According to DFT (PBEsol), LuCoC$_{2}$ (Amm2) (+0.75% [001]/[010] shear strain) has a density of states within about 0.2 eV of the Fermi level of 0.397 states/eV per atom, an energy relative to the unstrained cell of 0.291 meV/atom and a shear stress of 1.130 GPa.

According to MS1, CsPbInCl$_{6}$ (P312) (uniaxial strain ∥ [11$\bar{2}$0]: -2.4%, transverse dimensions constant) has an energy relative to the unstrained cell of 2.129 meV/atom and a uniaxial stress, positive in tension of -0.581 GPa.

At the HSE06+D3 level, SrSeS (Cmcm) (with the lattice vectors of BaSeS) shows a theoretical band gap of 1.95 eV.

At the DFT (PBEsol) level, Be2Zn3Se4Te (R3m) shows a bulk modulus of 66 GPa.

At the M11-L level, Ga2Al2N3Sb (Cmm2) shows a density of states within about 0.2 eV of the Fermi level of 0.192 states/eV per atom.

According to r2SCAN meta-GGA, Rb2TiCl4Br2 (I4/m) (on the lattice of Rb2ZrCl4Br2) (remark: without LO-TO splitting) has a highest zone-center phonon of 331 cm⁻¹.

According to r2SCAN meta-GGA, ZrHf$_{2}$B$_{6}$ (P6/mmm) has a bulk modulus of 256 GPa.

At the DFT-LDA level, NaKPdC2 (P3m1) (remark: doubtful) shows a hole mass (harmonic mean over directions) of 0.738 m_e.

According to SevenNet-0 (machine-learned potential), YbNi$_{4}$Cd (F$\bar{4}$3m) (-2% (111) biaxial strain) has a lowest optical phonon at the zone centre (negative if imaginary) of 98.23 cm⁻¹.

According to MACE-MPA-0+D3(BJ) (machine-learned potential), As2SSe2 (R-3m) has a bulk modulus of 39 GPa.

At the rVV10 level, ScBiSb$_{2}$Se$_{2}$Te$_{4}$ (Pm) shows a bulk modulus of 32 GPa.

At the DFT (PBEsol) level, Cu$_{4}$PtAl$_{5}$ (P4/mmm) shows a density of states within about 0.2 eV of the Fermi level of 0.248 states/eV per atom.

According to OFR2, Pt (Fm$\bar{3}$m) (uniaxial strain ∥ [001]: +2%) has a resistivity times mean free path, ρλ (in the basal plane) of 3.517 10⁻¹⁶ Ω m², a resistivity times mean free path, ρλ (along c) of 3.596 10⁻¹⁶ Ω m², an energy relative to the unstrained cell of 2.813 meV/atom and a uniaxial stress, positive in tension of 3.092 GPa.

According to r2SCAN meta-GGA, TaWV2C4 (P3m1) has a theoretical band gap of 0.00 eV.

At the HISS level, Ru$_{3}$AlNi$_{2}$ (P3m1) shows a theoretical band gap of 0.00 eV.

At the QSGW level, Ti2CN4 (P-3m1) (on the lattice of Hf2CN4) shows a theoretical smallest direct gap of 2.805 eV.

According to r2SCAN meta-GGA, RbHgBiCl$_{6}$ (P312) has a mean electronic relative permittivity of 3.044, a long-wavelength refractive index (mean over directions) of 1.745 and a birefringence (extraordinary less ordinary index) of -0.184.

According to r2SCAN meta-GGA, Au$_{3}$CuAg$_{2}$ (C2/m) (uniaxial strain ∥ [010]: +3%, transverse dimensions constant) (remark: without LO-TO splitting) has a highest zone-center phonon of 156 cm⁻¹.

At the mBJ level, In4SbP3 (P-43m) shows an electron effective mass of 0.09 electron masses.

According to DFT (PBEsol), K$_{2}$CdSnS$_{4}$ (I$\bar{4}$2m) has a lowest optical phonon at the zone centre (negative if imaginary) of 66.81 cm⁻¹, a mean electronic relative permittivity of 5.138, a long-wavelength refractive index (mean over directions) of 2.267 and a birefringence (extraordinary less ordinary index) of 0.310.

At the DFT (PBEsol) level, Zn$_{6}$SeS$_{5}$ (P31m) shows a formation energy of -0.78 eV per atom.

At the DFT (PBEsol) level, ordered Ga$_{0.75}$Al$_{0.25}$P$_{0.5}$Sb$_{0.5}$ (P3m1) (uniaxial strain ∥ [11$\bar{2}$0]: +2%, transverse dimensions constant) (remark: without LO-TO splitting) shows a highest zone-center phonon of 410 cm⁻¹.

At the r2SCAN meta-GGA level, InAl$_{2}$BN$_{4}$ (P$\bar{4}$2m) (+2% (001) biaxial strain) shows a lattice constant a of 4.468 Å, a lattice constant c of 4.186 Å, a density of 4.681 g/cm³, a mean distance to the nearest neighbour of 1.791 Å, a shortest distance from B to its first shell of neighbours of 1.675 Å and a longest distance from B to its first shell of neighbours of 1.675 Å.

At the r2SCAN meta-GGA level, Sr$_{2}$PtP (Amm2) shows a phonon-limited resistivity at 300 K of 105.3 μΩ cm.

At the DFT-LDA level, AuPd (I4$_{1}$/amd) shows a volume of 15.4 Å³ per atom.

At the DFT (PBEsol) level, ZnSiO$_{3}$ (C2/m) shows a volume of 9.5 Å³ per atom. As measured, ZnSiO3 (C2/c) has a volume of 11.05 Å³/atom (diffraction).

At the PBE0 level, Ca$_{2}$LaTaO$_{6}$ (R$\bar{3}$) (+0.8% (0001) biaxial strain) shows a theoretical band gap of 5.94 eV.

According to r2SCAN meta-GGA, RbGaPH (P6$_{3}$mc) has a lowest optical phonon at the zone centre (negative if imaginary) of 59.51 cm⁻¹, a mean electronic relative permittivity of 5.800, a long-wavelength refractive index (mean over directions) of 2.408 and a birefringence (extraordinary less ordinary index) of -0.488.

According to optB88-vdW, LaAuGa6 (P4/mmm) (at 20 GPa) has a volume of 16.9 Å³ per atom.

At the AM05 level, HfGeO4 (P21212) shows a hole mass (harmonic mean over directions) of 1.558 m_e.

According to r²SCAN+SOC, TiPtAg (I4mm) has a density of states within about 0.2 eV of the Fermi level of 0.460 states/eV per atom.

At the DFT (PBEsol) level, Ni$_{2}$AuIn$_{3}$ (Cmmm) shows a longitudinal speed of sound in a polycrystal of 4.172 km/s, a transverse speed of sound in a polycrystal of 2.133 km/s and an elastic Debye temperature of 269.5 K.